RbAu5 [P6/mmm] by r2SCAN+SOC → atomic volume 21.8 Å³/atom [experiment: volume = 21.30 Å³/atom (diffraction)]
Pb3Zn2Se5 [R3m] by rVV10 → atomic volume 28.6 Å³/atom